First-principles data

Al3In3Ni4 [P2/m], under uniaxial strain of -2.4% in the [100] direction | PBE | volume per atom: 15.9 A^3/atom
SSe3W2, 2D sheet, in-plane strain: +0.5%, biaxial | r²SCAN+rVV10 | mh* (harmonic average over directions): 0.424 m0 | elastic strain energy: 0.752 meV/atom | mean normal membrane stress (tension positive): 0.820 N/m
AsNb [I41md], ε_biax = +2.4% in the (001) plane | CHGNet 0.3.0 (machine-learned potential) | volume per atom: 18.0 A^3/atom; vs lab value: unstrained AsNb (I41md): volume 17.39 Å³/atom (diffraction)
Al2AsIn4Sb5 [P3m1] | SevenNet-0 (machine-learned potential) | volume per atom: 33.1 A^3/atom